First-principles data

compound & space group & functional & V/N [Å^3/atom] & experiment \\
\hline
Na6O(PO4)Cl & F-43m & r2SCAN+rVV10 & 15 & - \\
PtVB5As2P4O26 & P2 & r²SCAN & 12 & - \\
Ni$_9$MnTi$_6$O$_{24}$ & R3, No. 146 & r2SCANh & 10 & - \\
CsTlZrTe$_2$Se & P2$_1$/c, No. 14 & r²SCAN & 38 & - \\
CeCmO$_4$ & P2$_1$/m, No. 11 & r²SCAN & 13 & - \\
Bi2Sn2Te3 & R-3m & r2SCAN+rVV10 & 33 & - \\
BeB$_2$S$_4$ & Pc, No. 7 & r²SCAN & 14 & - \\
Hf$_7$TaNi$_4$ & Imma, No. 74 & r²SCAN & 18 & - \\
CsYP2Se6 & P312 & r2SCAN+rVV10 & 35 & - \\
LaPrNiN$_2$ & Pnma, No. 62 & r²SCAN & 17 & - \\
perovskite-type LaRh$_3$B & - & LDA & 15 & volume = 15.27 Å³/atom (diffraction) \\
SrLaZrTaO4N2 & P21 & HSE06 & 14 & - \\